Q: What does DFT (PBEsol) give for MgLiBN$_{2}$ in I$\bar{4}$m2, no. 119?
A: The electron band mass is 0.48 m0.

Task: estimate the HSE06 hybrid DFT result for LiZrCoSi in P42/mmc.
Answer: largest local spin magnetic moment μ$_{spin}$ 1.452 μ_B

Measurements on TiSe2 (P-3m1) at ambient pressure find a C12 of 42 GPa. Measurements on TiSe2 (trigonal, P-3m1) at ambient pressure find a C11 of 120 GPa (single crystal, inelastic neutron scattering).
Q: What does rVV10 give for 1T-titanium diselenide (under 0.5 GPa)?
A: The density of electronic states g(E) within roughly 0.2 eV on either side of the Fermi level is 0.339 states/eV per atom, the mean Fermi velocity ⟨v$_{F}$⟩ is 3.390 10⁵ m/s, the G$_{VRH}$ is 25.26 GPa, the aggregate Young's modulus Y (VRH) is 63.41 GPa, the elastic stiffness constant C$_{11}$ is 109.9 GPa and the elastic stiffness constant C$_{12}$ is 27.98 GPa.

Task: estimate the DFT-LDA result for americium disulfide in P2$_{1}$/m, no. 11 (remark: not the ground state; doubtful: it includes the strain energy of another functional's geometry).
Answer: ΔE$_{f}$ -1.67 eV per atom

Task: estimate the SevenNet-0 (machine-learned potential) result for AuCdF$_{5}$ in P$\bar{1}$, no. 2.
Answer: ΔE$_{f}$ -1.50 eV per atom

Task: estimate the PBEsol+DMFT result for Ir$_{6}$RhMn in Fmmm, no. 69.
Answer: theoretical band gap E$_{g}$ 0.00 eV

Q: What does HSE06+D3 give for bcc argon (remark: doubtful: two programs disagree under rVV10)?
A: The lattice constant a is 4.408 Å, the average nearest-neighbor distance is 3.817 Å, the shortest center-to-vertex distance in the Ar coordination polyhedron is 3.817 Å and the longest Ar bond length in the first coordination shell is 3.817 Å.

Q: What does MACE-MPA-0 (machine-learned potential) give for carbon dioxide in P4$_{2}$/mnm, no. 136 (initial structure: P41212) (remark: doubtful: it includes the strain energy of another functional's geometry)?
A: The ΔE$_{f}$ is -1.47 eV per atom.

Measurements on Mo3C2 (phase not stated) find a formation enthalpy of -64 kJ/mol.
Task: estimate the HSE06 hybrid DFT result for Mo3C2 in P4/mbm (remark: doubtful: it includes the strain energy of another functional's geometry).
Answer: ΔE$_{f}$ 0.29 eV per atom

Task: estimate the DFT (PBEsol) result for FeZnRbCsH$_{6}$ in P3m1, no. 156.
Answer: ΔE$_{f}$ -0.25 eV per atom

Measurements on unstrained Mn4Si7 (P-4c2) find a band gap of 0.6 eV (from intrinsic conduction above 500 C, compositions MnSi1.73 to MnSi1.75).
Q: What does HSE06 hybrid DFT give for Mn4Si7 in P-4c2 (-0.8% uniaxial strain along [001])?
A: The theoretical band gap E$_{g}$ is 1.51 eV.

Q: What does SCAN give for VNbBr$_{6}$ in Fm$\bar{3}$m, no. 225 (under 3 GPa)?
A: The magnetic moment is 0.25 μB/atom.

Q: What does MACE-MPA-0 (machine-learned potential) give for In5GaP4Sb2 in Cm?
A: The volume per atom is 28.5 Å³/atom.

Q: What does HSE06+D3 give for GaAgP$_{2}$SeS$_{5}$ in P1, no. 1?
A: The volume per atom is 21.4 Å³/atom.

Measurements on Ag2Te (α, monoclinic, P21/c) find a Debye temperature of 150 K (80 K).
Q: What does DFT (PBEsol) give for silver telluride in Cmcm, no. 63?
A: The G$_{VRH}$ is 11.15 GPa, the aggregate Young's modulus Y (VRH) is 29.88 GPa, the VRH Poisson's ratio is 0.340, the polycrystalline longitudinal sound velocity is 2.460 km s⁻¹, the transverse wave speed c$_{T}$ in a polycrystalline solid is 1.210 km s⁻¹ and the elastic Debye temperature θ$_{D}$ is 138.4 K.

Task: estimate the HSE06 hybrid DFT result for CuRuW in I4mm, no. 107 (biaxially strained by +2% in the (110) plane).
Answer: density of electronic states g(E) within roughly 0.2 eV on either side of the Fermi level 0.531 states/eV per atom and mean Fermi velocity ⟨v$_{F}$⟩ 3.611 10⁵ m/s

Task: estimate the DFT-LDA result for Al$_{2}$Ga$_{5}$Sb$_{7}$ in I$\bar{4}$m2, no. 119 (remark: doubtful: it includes the strain energy of another functional's geometry).
Answer: ΔE$_{f}$ -0.13 eV per atom

Q: What does BLYP give for PtCoMnV in Pmmm, no. 47 (remark: doubtful)?
A: The magnetic moment is 0.65 μB/atom.

Q: What does r2SCAN+rVV10 give for PbIn$_{4}$Ge$_{3}$Te$_{4}$ in Pm, no. 6 (biaxially strained by +2.25% in the (001) plane)?
A: The volume per atom is 33.7 Å³/atom.

Q: What does r2SCAN meta-GGA give for CuCoMg$_{2}$N$_{2}$ in Pmmm, no. 47 (remark: doubtful: two programs disagree under PBEsol)?
A: The ΔE$_{f}$ is -0.36 eV per atom.

Task: estimate the HSE06 hybrid DFT result for NiCu$_{3}$Ru$_{2}$W$_{2}$ in Pmmm, no. 47.
Answer: theoretical band gap E$_{g}$ 0.00 eV

Q: What does HSE12s give for tellurium in Pm$\bar{3}$m, no. 221 (under 1.5 GPa)?
A: The density of electronic states g(E) within roughly 0.2 eV on either side of the Fermi level is 0.467 states/eV per atom and the mean Fermi velocity ⟨v$_{F}$⟩ is 18.34 10⁵ m/s.

Q: What does r2SCAN-L give for C$_{10}$H$_{8}$Cl$_{2}$CuI$_{2}$N$_{2}$ in P$\bar{1}$, no. 2 (uniaxial [100] strain of +1%)?
A: The largest local spin magnetic moment μ$_{spin}$ is 0.539 μ_B.

Task: estimate the r2SCAN meta-GGA result for CuAl5 in P-3m1.
Answer: volume per atom 15.1 Å³/atom

Q: What does DFT (PBEsol) give for Ga4Al3InAs6Sb2 in Cm (+2.4% uniaxial strain along [100])?
A: The theoretical band gap E$_{g}$ is 0.21 eV.

Task: estimate the LAK result for TiNb$_{2}$Ta$_{2}$N$_{5}$ in P$\bar{6}$m2, no. 187 (remark: doubtful: it includes the strain energy of another functional's geometry).
Answer: ΔE$_{f}$ -1.31 eV per atom

Q: What does LDA (VWN) give for scandium disilicide in P6/mmm, no. 191 (remark: doubtful: it includes the strain energy of another functional's geometry)?
A: The relative energy E$_{rel}$ (reference: Cmcm structure) is 161.2 meV/atom.

Task: estimate the PET-OMat-S (machine-learned potential) result for TiNb$_{5}$C$_{3}$N$_{3}$ in P3m1, no. 156.
Answer: elastic stiffness constant C$_{44}$ 89.87 GPa, VRH Poisson's ratio 0.286, polycrystalline longitudinal sound velocity 7.886 km s⁻¹, transverse wave speed c$_{T}$ in a polycrystalline solid 4.314 km s⁻¹ and elastic Debye temperature θ$_{D}$ 638.8 K

Task: estimate the r2SCAN meta-GGA result for Cu$_{2}$TiIn$_{3}$O$_{6}$ in C2/m, no. 12.
Answer: D$_{calc}$ 6.046 g/cm^3, average nearest-neighbor distance 1.951 Å, lattice constant a 11.91 Å, b-axis length 10.03 Å, c 5.737 Å and lattice angle β of the conventional cell 99.37 degrees

Task: estimate the DFT (PBEsol) result for AlAg$_{2}$NaCl$_{6}$ in R3, no. 146 (biaxially strained by +2.4% in the (10$\bar{1}$0) plane).
Answer: electron band mass 0.33 m0

Task: estimate the r2SCAN meta-GGA result for ordered Ga$_{0.8}$Al$_{0.2}$Sb in Cm, no. 8 (biaxially strained by +0.8% in the (11$\bar{2}$0) plane).
Answer: volume per atom 29.3 Å³/atom

Task: estimate the r2SCAN meta-GGA result for SrTiP2O8 in C2/c, no. 15 (remark: doubtful).
Answer: hole effective mass m$_{h}$* harmonically averaged over directions 4.023 m0